Simulation summary

Y2BiTe (R-3m); GGA-PBEsol; N(E) within ~0.2 eV of EF: 0.423 states/eV per atom; Fermi velocity averaged over the Fermi surface: 6.286 10⁵ m/s; arithmetic mean of the Voigt and Reuss shear moduli: 33.27 GPa; Hill Young's modulus EH: 84.96 GPa; C11: 106.3 GPa; C12: 33.44 GPa
BaMg2Ge2 (I4/mmm), on the lattice of BaMg2Au2; r²SCAN; N(E) within ~0.2 eV of EF: 0.525 states/eV per atom; Drude ħω_p (rms average over x, y and z): 3.321 eV; ħω_p,ab: 3.553 eV; free-carrier plasma energy in the c direction: 2.802 eV; ρ × λ (directional average): 20.66 10⁻¹⁶ Ω m²; resistivity–mean free path product in the basal plane: 18.93 10⁻¹⁶ Ω m²
In2NAs (P3m1, #156), (10-10) plane strained biaxially by -1.5%; TM; N(E) within ~0.2 eV of EF: 0.161 states/eV per atom; Fermi velocity averaged over the Fermi surface: 3.700 10⁵ m/s
Ni7Ag (Fm-3m, #225); HSE (remark: doubtful: the cells may be in different spin or electronic states, so their differences needn't come from the stated change); N(E) within ~0.2 eV of EF: 0.198 states/eV per atom; spin polarisation near the Fermi level: 21.24 %; maximum local spin moment: 1.202 μB
Nb2Pb (I4/mmm, #139); HSE; N(E) within ~0.2 eV of EF: 0.304 states/eV per atom; Fermi velocity averaged over the Fermi surface: 5.600 10⁵ m/s; arithmetic mean of the Voigt and Reuss shear moduli: 83.36 GPa; Hill Young's modulus EH: 212.6 GPa; C11: 250.6 GPa; C12: 118.4 GPa
rock-salt HgS (Fm-3m, #225); HISS; N(E) within ~0.2 eV of EF: 0.287 states/eV per atom; Fermi velocity averaged over the Fermi surface: 4.732 10⁵ m/s
PtAl7 (Fm-3m, #225); vdW-DF3-opt1 (remark: doubtful); N(E) within ~0.2 eV of EF: 0.419 states/eV per atom
Hf7Ir (I4/mmm); DFT-LDA; N(E) within ~0.2 eV of EF: 1.271 states/eV per atom
BaAgZn2Ga (Imm2, #44), under an applied pressure of 4 GPa; r²SCAN+SOC; N(E) within ~0.2 eV of EF: 0.408 states/eV per atom
CsCl-type PdCu; SCAN; N(E) within ~0.2 eV of EF: 0.901 states/eV per atom; Fermi velocity averaged over the Fermi surface: 3.281 10⁵ m/s
Zr2Fe2Al (Immm); HSE12; N(E) within ~0.2 eV of EF: 0.398 states/eV per atom; arithmetic mean of the Voigt and Reuss shear moduli: 54.55 GPa; Hill Young's modulus EH: 147.0 GPa; Voigt-Reuss-Hill Poisson ratio ν_VRH: 0.347; vL (polycrystal): 5.896 km s⁻¹; polycrystalline shear wave velocity: 2.854 km s⁻¹
WPt3 (P4/mmm); optB88-vdW; N(E) within ~0.2 eV of EF: 0.677 states/eV per atom; Fermi velocity averaged over the Fermi surface: 5.912 10⁵ m/s
YScCuAg (F-43m, #216); LDA (VWN); N(E) within ~0.2 eV of EF: 0.700 states/eV per atom; Fermi velocity averaged over the Fermi surface: 4.330 10⁵ m/s
TaPt (P4/nmm); r²SCAN; N(E) within ~0.2 eV of EF: 0.426 states/eV per atom; Fermi velocity averaged over the Fermi surface: 6.003 10⁵ m/s; Drude ħω_p (rms average over x, y and z): 5.235 eV; ħω_p,ab: 5.726 eV; free-carrier plasma energy in the c direction: 4.081 eV; ρ × λ (directional average): 12.27 10⁻¹⁶ Ω m²
CaMn2Bi2 (I4/mmm, #139), under an applied pressure of 0.5 GPa; GGA-PBEsol; N(E) within ~0.2 eV of EF: 0.289 states/eV per atom; maximum local spin moment: 3.674 μB [experiment: CaMn2Bi2 (trigonal CaAl2Si2-type, P-3m1) at ambient pressure: ordered moment = 3.85 μB (for Mn, neutron diffraction)]
Ga2NAs (R3m, #160); rSCAN; N(E) within ~0.2 eV of EF: 0.118 states/eV per atom
TaVPt6 (Cmmm, #65), (001) plane strained biaxially by +1.6%; vdW-DF; N(E) within ~0.2 eV of EF: 0.627 states/eV per atom; spin polarisation near the Fermi level: 27.17 %; maximum local spin moment: 1.212 μB
CuTi2As3 (P-4m2, #115); HSE; N(E) within ~0.2 eV of EF: 0.311 states/eV per atom
VS (Pnma, #62), +2.25% shear deformation between [001] and [100]; DFT-LDA; N(E) within ~0.2 eV of EF: 0.897 states/eV per atom; strain energy per atom: 3.218 meV/atom; τ_shear: 3.562 GPa
La3AuGa2 (P4/mmm, #123), (001) plane strained biaxially by -2.25%; HSE; N(E) within ~0.2 eV of EF: 0.670 states/eV per atom; strain energy per atom: 3.054 meV/atom; avg. in-plane stress (+ = tension): -0.842 GPa
Mn2B2Si (Cmmm, #65), -2.4% (001) biaxial strain, out-of-plane dimension fixed; GGA-PBEsol; N(E) within ~0.2 eV of EF: 0.514 states/eV per atom; strain energy per atom: 24.07 meV/atom; avg. in-plane stress (+ = tension): -20.41 GPa
Ti2SiC (P4/mmm, #123), -1% strain applied along the [100] axis; HSE; N(E) within ~0.2 eV of EF: 0.104 states/eV per atom; strain energy per atom: 1.191 meV/atom; applied uniaxial stress (σ > 0 for tension): -2.894 GPa
V2Mn (I4/mmm, #139), (110) plane strained biaxially by -0.5%; MS-B86bl; N(E) within ~0.2 eV of EF: 0.483 states/eV per atom; Fermi velocity averaged over the Fermi surface: 5.037 10⁵ m/s; strain energy per atom: 0.895 meV/atom; avg. in-plane stress (+ = tension): -2.362 GPa
LaAl2Si2 (P-3m1, #164); r²SCAN; N(E) within ~0.2 eV of EF: 0.364 states/eV per atom; Drude ħω_p (rms average over x, y and z): 4.353 eV; ħω_p,ab: 5.142 eV; free-carrier plasma energy in the c direction: 1.995 eV; ρ × λ (directional average): 17.90 10⁻¹⁶ Ω m²; resistivity–mean free path product in the basal plane: 13.08 10⁻¹⁶ Ω m²
Ti2Pt (I4/mmm, #139); r²SCAN+SOC; N(E) within ~0.2 eV of EF: 0.537 states/eV per atom; Fermi velocity averaged over the Fermi surface: 4.976 10⁵ m/s
RhSn2 (Fm-3m, #225), (001) plane strained biaxially by +2%; HSE; N(E) within ~0.2 eV of EF: 0.316 states/eV per atom; Fermi velocity averaged over the Fermi surface: 9.671 10⁵ m/s; strain energy per atom: 8.577 meV/atom; avg. in-plane stress (+ = tension): 3.130 GPa
Ru2GaAl (Fm-3m, #225), at the lattice parameters of Co2GaAl; GGA-PBEsol; N(E) within ~0.2 eV of EF: 0.658 states/eV per atom; Fermi velocity averaged over the Fermi surface: 5.967 10⁵ m/s; Drude ħω_p (rms average over x, y and z): 8.090 eV; ρ × λ (directional average): 5.408 10⁻¹⁶ Ω m²
Mg3NbIr4 (P4/mmm, #123); PBEsol+SOC; N(E) within ~0.2 eV of EF: 0.223 states/eV per atom
Zr2Zn3Ge (Pmm2, #25); N12; N(E) within ~0.2 eV of EF: 0.439 states/eV per atom
NbWSe2Te2 (P3m1); rev-vdW-DF2; N(E) within ~0.2 eV of EF: 0.561 states/eV per atom; arithmetic mean of the Voigt and Reuss shear moduli: 22.38 GPa; Hill Young's modulus EH: 57.08 GPa; C11: 131.9 GPa; C12: 35.57 GPa; C13: 11.80 GPa
TiNiCuIn (F-43m, #216); DFT-LDA; N(E) within ~0.2 eV of EF: 0.488 states/eV per atom; Fermi velocity averaged over the Fermi surface: 3.260 10⁵ m/s
Hf2VNbN4 (P3m1, #156); r²SCAN+rVV10; N(E) within ~0.2 eV of EF: 0.306 states/eV per atom